filled skutterudite NdOs4P12: theory against experiment

Lattice constant a. Measurements give 8.064 Å (X-ray diffraction) and 8.079 Å (skutterudite). Calculations give 8.048 Å with PBEsol.